Calculated properties

Task: estimate the DFT-PBEsol result for tetragonal vanadium dioxide (VO₂) (I4₁/amd, tetragonal).
Answer: density 4.324 g/cm3, average nearest-neighbor distance 1.903 Å, lattice parameter along the a axis 3.736 Å, unit-cell edge length c 9.130 Å and mean distance between the vanadium site and the 6 closest atoms 1.908 Å
Measurements on VO2 (P21/c) find a density of 4.65 g/cm³.

Q: What does DFT (LDA) give for orthorhombic ordered BaZr₀.₅Ti₀.₅O₃ (Amm2, orthorhombic) (shear strain of +3.38% between the [010] and [100] directions)?
A: The calculated band gap is 2.59 eV.
Measurements on unstrained BaZr0.5Ti0.5O3 (alloy, Pm-3m) find a band gap of 3.3 eV (diffuse reflectance).

Task: estimate the DFT-PBEsol result for tetragonal Nb1 Rh1 (P4/mmm, tetragonal).
Answer: K_0 246 GPa

Q: What does PBE0 give for hexagonal In4 O4 S1 Se1 (P6̄m2, hexagonal) (biaxial ε_∥ = -1%, (0001) plane)?
A: The calculated minimum vertical band gap is 0.630 eV.

Q: What does AM05 give for Ba10P5ClBr4 (R-3m)?
A: The calculated band gap is 1.43 eV.

Q: What does DFT-PBE give for monoclinic Cd1 O6 Zn5 (Cm, monoclinic) (-2% uniaxial deformation along [100])?
A: The directionally averaged hole effective mass (harmonic mean) is 0.305 m0, the elastic strain energy is 1.751 meV atom⁻¹ and the σ (uniaxial, tension positive) is -2.004 GPa.

Task: estimate the SCAN result for orthorhombic ordered HfTa₀.₅Nb₀.₅C₂ (Imma, orthorhombic) (Imma site ordering, fraction of unlike pairs = 62%).
Answer: density of states N(E) averaged over approximately E_F ± 0.4 eV 0.273 states/eV per atom

Task: estimate the DFT-PBEsol result for FePdSi4 (R-3m) (-2.25% biaxial strain in the (0001) plane, other dimensions held).
Answer: density of states N(E) averaged over approximately E_F ± 0.2 eV 0.340 states/eV per atom, elastic strain energy 16.79 meV atom⁻¹ and ⟨σ_∥⟩ (tension positive) -9.129 GPa

Q: What does HSE06@PBE give for a free-standing 2D crystal of ordered Cd₀.₅Zn₀.₅F₂?
A: The ionization potential is 10.71 eV.

Q: What does DFT-r2SCAN give for orthorhombic ordered Hf₀.₅Zr₀.₅N (Pmma, orthorhombic) (-3.6% biaxial (010) strain at constant perpendicular cell length)?
A: The calculated band gap is 0.00 eV.

Q: What does DFT-PBEsol give for tetragonal Ga1 N3 Y2 (I4/mmm, tetragonal)?
A: The density is 6.132 g/cm3, the average nearest-neighbor distance is 2.183 Å, the lattice parameter along the a axis is 3.376 Å, the unit-cell edge length c is 13.76 Å and the mean distance between the gallium site and the 6 closest atoms is 2.317 Å.

Q: What does LDA (VWN) give for tetragonal ordered Sc₀.₅In₀.₅N (I4₁/amd, tetragonal)?
A: The conduction-band effective mass is 0.21 m0.

Q: What does DFT-HSE06 give for rhombohedral ordered PbS₀.₅Se₀.₅ (R3̄m, rhombohedral) (+4.5% biaxial (0001) strain at constant perpendicular cell length)?
A: The calculated minimum vertical band gap is 1.011 eV.
Measurements on unstrained PbS0.5Se0.5 (alloy, Fm-3m) find a band gap of 0.33 eV (300 K).

Task: estimate the DFT (LDA) result for fcc aluminum.
Answer: cell volume per atom 15.9 Å3/atom
In the lab, it shows a volume of 16.60 Å³/atom (diffraction).

Task: estimate the DFT-PBEsol result for orthorhombic Cd1 Cu1 Ga1 (Pmmm, orthorhombic).
Answer: lattice parameter along the a axis 2.773 Å, lattice parameter b 4.121 Å, unit-cell edge length c 4.604 Å, density 7.753 g/cm3, average nearest-neighbor distance 2.552 Å and shortest Cu–X distance (X in the first shell) 2.484 Å

Task: estimate the DFT (LDA) result for tetragonal Al1 Au1 Se1 Te1 (P4/nmm, tetragonal).
Answer: density of states N(E) averaged over approximately E_F ± 0.2 eV 0.249 states/eV per atom

Q: What does DFT-PBE give for tetragonal Fe1 Ni1 Pt2 (P4/mmm, tetragonal)?
A: The ΔE_f is -0.17 eV per atom.

Q: What does PBE+U give for orthorhombic Bi3 Cr1 Gd1 (Pbcm, orthorhombic)?
A: The maximum local spin moment is 6.940 μB.

Q: What does LAK give for hexagonal P4 Te1 Ti2 (P6̄m2, hexagonal) (keeping the Ti₂P₄Se lattice)?
A: The density of states N(E) averaged over approximately E_F ± 0.2 eV is 0.419 states/eV per atom.

Q: What does DFT-PBE give for thortveitite-type Mg2As2O7 (C2/m) (-1% biaxial strain in the (001) plane)?
A: The lattice parameter along the a axis is 6.548 Å, the lattice parameter b is 8.588 Å, the unit-cell edge length c is 4.875 Å, the density is 3.856 g/cm3, the average nearest-neighbor distance is 1.774 Å and the shortest Mg–X distance (X in the first shell) is 2.059 Å.
Experimentally, Mg2As2O7 (C2/m) has a = 6.567, b = 8.524, c = 4.739 Å (X-ray diffraction, on the paper's own axes). Experimentally, unstrained Mg2As2O7 (thortveitite type, C2/m) has a density of 4.004 g/cm³ (X-ray density).

Q: What does SevenNet-0 (machine-learned potential) give for Sr2ZrVS6 (P-3m1)?
A: The ΔE_f is -1.46 eV per atom.

Task: estimate the MACE-MPA-0 (machine-learned potential) result for tetragonal Hf1 Mg2 O6 Sn1 (I4/m, tetragonal) (remark: without LO-TO splitting).
Answer: highest Γ-point phonon frequency 883 cm-1

Task: estimate the DFT-PBEsol result for monoclinic Cd2 O3 Zn1 (C2/m, monoclinic).
Answer: density of states N(E) averaged over approximately E_F ± 0.4 eV 0.170 states/eV per atom

Q: What does DFT-r2SCAN give for rhombohedral C1 Nb1 Si1 V1 (R3m, rhombohedral)?
A: The ΔE_f is -0.43 eV per atom.

Task: estimate the DFT (LDA) result for trigonal ordered Ga₀.₅Al₀.₅N (P3m1, trigonal) (-2.25% uniaxial deformation along [112̄0], cell otherwise fixed).
Answer: lowest zone-center optical phonon frequency (negative if imaginary) 179.2 cm-1, direction-averaged optical dielectric constant 4.952 and long-wavelength index of refraction (isotropic average) 2.225
When Ga0.5Al0.5N (alloy, P63mc) is measured, the electronic permittivity is 4.4 (film, in the basal plane, infrared ellipsometry).

Q: What does DFT-PBEsol give for trigonal ordered Hf₁.₅Ti₀.₅AlC (P3m1, trigonal) (biaxial ε_∥ = -1.5%, (101̄0) plane)?
A: The density of states N(E) averaged over approximately E_F ± 0.2 eV is 0.318 states/eV per atom, the elastic strain energy is 7.648 meV atom⁻¹ and the ⟨σ_∥⟩ (tension positive) is -5.136 GPa.

Q: What does optB88-vdW give for zinc-blende Si₀.₅Ge₀.₅?
A: The cell volume per atom is 22.2 Å3/atom.

Task: estimate the LDA+U result for tetragonal Cl2 Cu1 Mg2 O2 (I4/mmm, tetragonal).
Answer: density of states N(E) averaged over approximately E_F ± 0.2 eV 0.115 states/eV per atom

Q: What does DFT-PBEsol give for YAg3C (Pm-3m)?
A: The ΔE_f is 0.53 eV per atom.

Task: estimate the DFT-r2SCAN result for trigonal Ba1 Mn1 O8 P2 (P3̄m1, trigonal).
Answer: maximum local spin moment 2.860 μB

Task: estimate the DFT-r2SCAN result for δ-TiH2 (Fm-3m) (+2.4% uniaxial strain along [111]).
Answer: lowest zone-center optical phonon frequency (negative if imaginary) 1026 cm-1

Task: estimate the DFT-PBEsol result for K2CoSe2 (Ibam) (spins ferromagnetic).
Answer: lattice parameter along the a axis 6.892 Å, lattice parameter b 13.04 Å, unit-cell edge length c 6.089 Å, density 3.582 g/cm3 and average nearest-neighbor distance 2.732 Å